Computed values

We ran LDA on the (0001) surface of Co (P6/mmm) (10.4 Å film) and found that its theoretical band-gap energy is 0.00 eV. Measurements on bulk Co (P63/mmc) find a band gap of 0 eV (a metal, no gap). We ran r²SCAN+D3(BJ)-ATM on β-ZrSi (Cmcm) and found that its theoretical band-gap energy is 0.00 eV. In the lab, ZrSi (phase not stated) shows a band gap of 0 eV (metallic, no gap). When Rh5Pd (101) (P4/mmm) (10.4-Å-thick slab) is calculated with HSE06, the theoretical band-gap energy is 0.00 eV. When Tl2PtBr4 (P4/mmm) is calculated with r2SCAN, the theoretical band-gap energy is 1.32 eV. When the (010) surface of BaNb2O6 (C2/m) (7.8 Å film) is calculated with PBEsol, the theoretical band-gap energy is 3.62 eV. When bulk BaNb2O6 (C2221) is measured, the band gap is 3.77 eV (powder, diffuse reflectance). We ran WC on Ta4W3 (Fmmm) and found that its theoretical band-gap energy is 0.00 eV. We ran HSE06 on the (100) surface of CoAuCu4Sn6 (C2/m) (6.2 Å film) and found that its theoretical band-gap energy is 0.00 eV. When a (110) surface slab of HfPd2In (thickness ≈ 10 Å, Al substituted for the outermost In) is calculated with PBEsol, the theoretical band-gap energy is 0.00 eV. We ran HSE06 on LiAgAl2S4 (I-4) and found that its theoretical band-gap energy is 3.90 eV. When CsPo (11-20) (P63/mmc) (6.2-Å-thick slab) is calculated with HSEsol, the theoretical band-gap energy is 0.00 eV. We ran HSE06 on Y4CuZn2Ga (R-3m) and found that its theoretical band-gap energy is 0.00 eV. When InSeO3F (P-1) is calculated with HSE06, the theoretical band-gap energy is 4.72 eV. We ran r²SCAN+SOC on IrGaGe2 (110) (Cmcm) (3.6-Å-thick slab) and found that its theoretical band-gap energy is 0.00 eV. When the (11-20) surface of SrLaPt2As2 (P-3m1) (4.3 Å film) is calculated with r²SCAN+SOC, the theoretical band-gap energy is 0.00 eV. We ran r²SCAN+D3(BJ)-ATM on the (100) surface of SrTcO3 (C2/m) (12.2 Å film) and found that its theoretical band-gap energy is 0.65 eV. We ran PBEsol on CaMg6Zn6 (10-11) (P6/mmm) (12.6-Å-thick slab) and found that its theoretical band-gap energy is 0.00 eV.